Simulation summary

rutile FeF2, -1% isotropic strain within the (001) plane by rSCAN => calculated band gap 1.22 eV
In2AlAsSb2 (space group P3m1, #156) by PBE+D3 => calculated band gap 0.00 eV
HfZr3O8 (space group P-4m2, #115), +2.4% [110] uniaxial strain, lateral dimensions fixed by PBEsol => calculated band gap 3.90 eV
LaLuS3 (space group P21/m) by PBEsol => calculated band gap 1.78 eV
NiWO4 (space group P2/c), no spin by B3LYP => calculated band gap 0.00 eV; vs expt.: NiWO4 (P2/c): optical gap = 3.0 eV (from a Tauc plot that assumes an indirect gap, at room temperature, by optical absorption, on a platelet of compacted powder)
GaBNP (space group P3m1), at 2 GPa by vdW-DF-C09 => calculated band gap 0.00 eV
Ca3NAs (space group Pm-3m, #221) by HSE06@PBE => calculated band gap 1.80 eV
GeSi7 (space group R3m, #160), -1.5% isotropic strain within the (0001) plane by WC => calculated band gap 0.27 eV
Zn2PCl (space group P3m1, #156), +0.75% isotropic strain within the (0001) plane by PBEsol+D3(BJ) => calculated band gap 0.00 eV
Ge4S2SeTe (space group Pm, #6), +2% biaxial strain parallel to (001), zero out-of-plane strain by PBE0@PBE => calculated band gap 1.88 eV
Ni2AuAg (space group C2/m, #12), nonmagnetic calculation by r2SCAN+rVV10 => calculated band gap 0.00 eV
NaCl-type NaBr by PBE0@PBE => calculated band gap 6.11 eV; vs expt.: band gap = 7.5 eV (NaCl structure)
CdZnTe2 (space group P3m1, #156), under uniaxial strain of -3% in the [11-20] direction by r²SCAN => calculated band gap 1.02 eV
wurtzite GaN (space group P63mc), +5.4% shear strain between [0001] and [11-20] by GW (G0W0 from PBE) => calculated band gap 2.59 eV; vs expt.: unstrained GaN (hexagonal, P63mc): band gap = 3.4 eV
LaFeO3 (space group R-3c) by SCAN => calculated band gap 0.00 eV
SnMoS2Se2 (space group P3m1, #156), +0.75% isotropic strain within the (0001) plane by rVV10 => calculated band gap 0.00 eV